Calculated properties

GdSi (space group Pnma)
functional: rVV10
unit-cell parameter a: 8.051 Å
b lattice parameter: 3.879 Å
c-axis length: 5.775 Å
experimental value: a = 7.973, b = 3.858, c = 5.753 Å (diffraction, on the paper's own axes)

SnGa4Se7 (space group Pc)
functional: DFT (r2SCAN)
unit-cell parameter a: 7.645 Å
b lattice parameter: 6.742 Å
c-axis length: 13.155 Å
interaxial angle β: 106.49 degrees
experimental value: a = 7.577, b = 6.666, c = 13.023 Å (293 K, X-ray diffraction, on the paper's own axes)

Ag2Sc (space group I4/mmm)
functional: DFT-LDA
unit-cell parameter a: 3.463 Å
c-axis length: 8.675 Å
experimental value: a = 3.519, c = 8.992 Å (MoSi2 type)

rock-salt CaTe (space group Fm-3m)
functional: r²SCAN+D4
unit-cell parameter a: 6.354 Å
experimental value: a = 6.345 Å (rocksalt)

SrB4O7 (space group Pmn21)
functional: r²SCAN+D4
unit-cell parameter a: 10.689 Å
b lattice parameter: 4.418 Å
c-axis length: 4.228 Å
experimental value: a = 10.711, b = 4.427, c = 4.235 Å (diffraction, on the paper's own axes)

half-Heusler SnPtHf
functional: hybrid DFT (HSE06)
unit-cell parameter a: 6.338 Å
experimental value: a = 6.31 Å (diffraction)

Be4B (space group P4/nmm)
functional: revPBE+D3
unit-cell parameter a: 3.258 Å
c-axis length: 6.808 Å
experimental value: a = 3.365, c = 7.05 Å (tetragonal)

marcasite-type RuSb2 (space group Pnnm)
functional: optB88-vdW
unit-cell parameter a: 6.019 Å
b lattice parameter: 6.764 Å
c-axis length: 3.243 Å
experimental value: a = 5.951, b = 6.674, c = 3.179 Å (diffraction, on the paper's own axes)

monoclinic CuF2
functional: SCAN
unit-cell parameter a: 3.326 Å
b lattice parameter: 4.503 Å
c-axis length: 5.294 Å
interaxial angle β: 120.70 degrees
experimental value: a = 3.294, b = 4.568, c = 5.358 Å (4.2 K, neutron powder diffraction, on the paper's own axes)

Eu2ZnGe2OS6 (space group P-421m)
functional: r²SCAN+D3
unit-cell parameter a: 9.314 Å
c-axis length: 6.109 Å
experimental value: a = 9.397, c = 6.159 Å (powder XRD)

MgS (space group F-43m)
functional: DFT-LDA
unit-cell parameter a: 5.593 Å
experimental value: a = 5.62 Å (zincblende)

monoclinic Ga2O3
functional: DFT (r2SCAN)
unit-cell parameter a: 12.276 Å
b lattice parameter: 3.045 Å
c-axis length: 5.817 Å
interaxial angle β: 103.77 degrees
experimental value: a = 4.982, c = 13.433 Å (298 K, on the paper's own axes)

CdEuGeSe4 (space group Ama2)
functional: PBE0
unit-cell parameter a: 10.886 Å
b lattice parameter: 10.771 Å
c-axis length: 6.705 Å
experimental value: a = 10.752, b = 10.627, c = 6.674 Å (293 K, X-ray diffraction, on the paper's own axes)

double perovskite WCaSr2O6 (space group P2_1/c)
functional: BLYP
unit-cell parameter a: 5.849 Å
b lattice parameter: 5.994 Å
c-axis length: 10.192 Å
interaxial angle β: 125.14 degrees
experimental value: a = 5.77, b = 5.854 Å (powder X-ray diffraction, on the paper's own axes)

cubic diamond (C)
functional: r²SCAN-L
unit-cell parameter a: 3.564 Å
experimental value: a = 3.567 Å (diamond, 300 K)

Ba2TiO4 (space group P21/c)
functional: vdW-DF2
unit-cell parameter a: 6.308 Å
b lattice parameter: 7.839 Å
c-axis length: 12.146 Å
interaxial angle β: 117.57 degrees

C15 Laves phase Ir2Ce
functional: r²SCAN0
unit-cell parameter a: 7.621 Å
experimental value: a = 7.571 Å (C15 Cu2Mg type)

NiO (space group Fm-3m)
functional: optB88-vdW
unit-cell parameter a: 4.183 Å
experimental value: a = 4.17 Å (rock-salt, paramagnetic phase, approximate)

CdP4 (space group P2_1/c)
functional: revPBE
unit-cell parameter a: 5.383 Å
b lattice parameter: 5.252 Å
c-axis length: 7.770 Å
interaxial angle β: 99.42 degrees
experimental value: a = 5.27, b = 5.19, c = 7.66 Å (X-ray diffraction, on the paper's own axes)

Zn2P2S6 (space group C2/m)
functional: rVV10
unit-cell parameter a: 6.041 Å
b lattice parameter: 10.450 Å
c-axis length: 6.770 Å
interaxial angle β: 107.29 degrees
experimental value: a = 5.98, b = 10.347, c = 6.806 Å (295 K, powder XRD, on the paper's own axes)

Na2Zn3(SeO3)4 (space group C2/c)
functional: r²SCAN+D4
unit-cell parameter a: 12.010 Å
b lattice parameter: 6.687 Å
c-axis length: 14.489 Å
interaxial angle β: 90.44 degrees

PdAg2O2 (space group Immm)
functional: r²SCAN+rVV10
unit-cell parameter a: 2.990 Å
b lattice parameter: 4.546 Å
c-axis length: 9.823 Å
experimental value: a = 3.008 Å (X-ray powder diffraction, on the paper's own axes)

CsCdInTe3 (space group C2/c)
functional: r²SCAN+rVV10
unit-cell parameter a: 12.591 Å
b lattice parameter: 12.591 Å
c-axis length: 24.510 Å
interaxial angle β: 97.37 degrees

Th3N4 (space group R-3m)
functional: r²SCAN+rVV10
unit-cell parameter a: 3.868 Å
c-axis length: 27.270 Å
experimental value: a = 3.871, c = 27.385 Å (Al4C3 type, 298 K, X-ray powder diffraction)